DFT results

Nb2Ir2In (space group P4/mbm), Ge substituting for In, 1 in 6 | r²SCAN+D3(BJ) | energy of substitution: 0.65 eV
Li₂LaBiSe₄ (space group #10), substitutional chlorine on the selenium site (next to 2 Bi, 1 La and 3 Li), sublattice concentration 1/16 | r²SCAN | lattice constant a: 7.001 angstrom | b-axis lattice constant: 4.266 angstrom | unit-cell parameter c: 7.259 angstrom | mean dopant-site bond length (CN = 6): 3.030 angstrom | relative change in volume per atom: 0.987 %
TiSe2 (space group P-3c1), sheet, 1 layer | HSE06+D3(BJ) | calculated minimum direct energy gap: 0.364 eV; vs measured: TiSe2 (P-3c1): band gap = 0.15 eV (film, 1 layer, 10 K, ARPES)
V₂Ga₃Si (space group #43) | r²SCAN | average distance from Si to its 8 nearest neighbors: 2.746 angstrom
RuPtAl₄ (space group #166), substitutional mercury on the aluminum site (4-fold site), sublattice concentration 1/16 | r²SCAN | mean density of states in a window of roughly ±0.4 eV centred on EF: 0.399 states/eV per atom
SrLaAs₂O₈ (space group #82), neutral missing oxygen atom (site 2 of 2), 24-atom supercell, referenced to the pure elements | r²SCAN | E_f: -1.52 eV
Ta₂Se (space group #129), substitutional zirconium on the tantalum site (14-fold site), sublattice concentration 1/16 | vdW-DF-cx | mean density of states in a window of roughly ±0.4 eV centred on EF: 0.562 states/eV per atom
Y3Sn7 (space group Cmmm), (100) surface, 8.7 Å film | LDA | E_vac − EF: 4.15 eV
K2TeI4 (space group I4/mmm) | HSE | enthalpy of formation: -1.04 eV per atom
ZrSn₃SSe₇ (space group #1), substitutional nitrogen on the selenium site (site 1 of 7), sublattice concentration 1/14 | HSE06+D3(BJ) | energy of substitution: 1.96 eV
Ta₃Te₄ (space group #176), (0001) face, thickness t = 7.1 Å | GGA-PBEsol | mean density of states in a window of roughly ±0.2 eV centred on EF: 0.570 states/eV per atom
In3Ga2AlSb6 (space group P2), neutral Al-on-Ga antisite, 24-atom cell, from the pure elements | HSE (remark: doubtful: it includes the strain energy of another functional's geometry) | E_f: -0.11 eV
Sc₂GaAl₅N₈ (space group #8), neutral missing aluminum atom (site 4 of 4), 64-atom supercell, referenced to the pure elements | HSE | E_f: 9.25 eV
TiVCSi (space group Pmm2), neutral Ti vacancy (4-fold site), 32-atom cell | r²SCAN | mean density of states in a window of roughly ±0.4 eV centred on EF: 0.593 states/eV per atom
Pt3Ag5 (space group Cmmm) | LDA | average volume per atom: 15.5 Å³/atom
Co₈Al (space group #139), (001) face, thickness t = 3.5 Å | r²SCAN | mean nearest-neighbour distance: 2.429 angstrom | slab thickness d between the centres of the outermost atoms: 2.146 angstrom | minimum atomic pair distance r_min: 2.406 angstrom